We ran GGA-PBE on Bi2O2S [I4/mmm] and found that its calculated smallest direct gap is 1.574 eV.

We ran GW (G0W0 from PBE) on rock-salt CsF [Fm-3m] and found that its calculated smallest direct gap is 8.379 eV.

We ran HSE06@PBE on YInF6 [P4/mmm] (+1.5% biaxial strain in the (110) plane) and found that its calculated smallest direct gap is 7.094 eV.

When CaMg2N2 [P-3m1] is calculated with HSE06, the calculated smallest direct gap is 3.080 eV. Experiment gives it a band gap of 3.2 eV (trigonal P-3m1, powder, 300 K, diffuse reflectance).